DFT results

According to PET-OMAD-S+D3(BJ) (machine-learned potential), rhombohedral InSiTe$_3$ (R$\bar{3}$) has a volume of 27.9 Å³ per atom.
At the r2SCAN+D3(BJ) level, Al4GeO8 (C2/m) (remark: doubtful: it includes the strain energy of another functional's geometry) shows a ΔE$_f$ of -2.99 eV/atom.
According to r2SCAN+SOC, NbPt2 (Immm) (+1% uniaxial strain along [010]) has a volume of 15.8 Å³ per atom. Experiment gives unstrained NbPt2 (Immm) a volume of 15.60 Å³/atom (diffraction).
At the WC level, BaHBrCl (Pm) (-1% biaxial strain in the (001) plane) shows a calculated VBM–CBM gap of 4.90 eV.
According to PET-OMat-S+D3(BJ) (machine-learned potential), B2Al2PAs3 (Cm) has a bulk modulus B of 90 GPa.
At the DFT (PBEsol) level, MgB2GeN4 (I-42m) (-2.4% uniaxial strain along [100]) shows a static dielectric constant ε$_0$ of 11.1.
At the DFT (PBEsol) level, Ba2Ag2Bi2SeS5 (Pm) shows a volume of 25.7 Å³ per atom.
At the hybrid DFT (HSE06) level, orthorhombic VRh (Cmmm) shows a volume of 13.2 Å³ per atom. Experiment gives VRh (P4/mmm) a volume of 13.58 Å³/atom (diffraction).
At the MACE-MPA-0 (machine-learned potential) level, cubic Mg$_2$AuAs (Fm$\bar{3}$m) shows a lowest q = 0 optical phonon frequency ν$_{opt}$ (minus sign if imaginary) of 82.99 cm^-1.
According to EV93, tetragonal Ti$_3$TaRu$_4$ (P4/mmm) has a density of states N(E) averaged over approximately E$_F$ ± 0.2 eV of 0.428 states/eV per atom.
According to DFT (r2SCAN), monoclinic ordered Mg$_{0.5}$Cd$_{0.25}$Zn$_{0.25}$Te (Cm) (uniaxially strained by +1.5% along [010], zero transverse strain) (remark: without LO-TO splitting) has a highest phonon wavenumber at q = 0 (without LO–TO splitting) of 260 cm^-1.
According to hybrid DFT (HSE06), orthorhombic Pb$_2$ZnO$_3$ (Immm) has a mass per unit volume of 9.393 g/cm^3, an average nearest-neighbor distance ⟨d$_{NN}$⟩ of 2.188 Å, an a of 3.580 Å, a cell parameter along the b axis of 3.936 Å, a lattice parameter c of 13.24 Å and an average Pb-site bond length (7 nearest neighbors) of 2.654 Å.
According to DFT (PBEsol), rhombohedral NbSiC$_2$ (R3m) has a volume of 12.1 Å³ per atom.
According to MACE-MPA-0 (machine-learned potential), hexagonal Ti$_6$CuSn$_2$ (P$\bar{6}$2m) has a volume of 17.7 Å³ per atom.
At the optB88-vdW level, BiSb3 (R-3m) shows a calculated VBM–CBM gap of 0.00 eV.
According to MACE-MPA-0 (machine-learned potential), cubic TiNbZn$_4$ (F$\bar{4}$3m) has a polycrystalline shear modulus in the Voigt-Reuss-Hill approximation of 67.24 GPa, a Hill-averaged Young's modulus of 173.0 GPa, an elastic tensor component C$_{11}$ of 228.9 GPa, an elastic tensor component C$_{12}$ of 88.28 GPa, an elastic tensor component C$_{44}$ of 65.27 GPa and a VRH Poisson's ratio of 0.287.
According to hybrid DFT (HSE06), tetragonal AlBAs$_2$ (P$\bar{4}$m2) (uniaxial strain ∥ [001]: -0.8%) has a calculated smallest direct gap of 1.412 eV.
According to DFT (r2SCAN), monoclinic Sc$_2$B$_2$O$_4$SeS (Cm) has a static dielectric constant ε$_0$ of 14.4.
According to hybrid DFT (HSE06), orthorhombic Ta$_5$Ru (Cmmm) (uniaxially strained by +4.5% along [100], zero transverse strain) has a calculated VBM–CBM gap of 0.00 eV.
At the GLLB-SC level, Tl3PS3 (R3m) shows a calculated VBM–CBM gap of 1.66 eV.
According to optB88-vdW, tetragonal AuAg$_2$Zn (I4/mmm) has a density of states N(E) averaged over approximately E$_F$ ± 0.2 eV of 0.281 states/eV per atom and a mean Fermi velocity ⟨v$_F$⟩ of 12.71 10⁵ m/s.
At the DFT (PBEsol) level, monoclinic ordered In$_{0.75}$Al$_{0.25}$Sb$_{0.5}$As$_{0.5}$ (C2) shows a ΔE$_f$ of -0.16 eV/atom.
According to DFT (LDA), hexagonal Co$_4$PtNi (P6/mmm) (at a pressure of 12 GPa) has a density of states N(E) averaged over approximately E$_F$ ± 0.2 eV of 1.141 states/eV per atom, a spin polarisation of the electronic states near the Fermi level of -75.93 % and a maximum local spin moment of 1.676 μB.
At the DFT (LDA) level, cubic CsRbTe (F$\bar{4}$3m) shows a calculated VBM–CBM gap of 1.73 eV.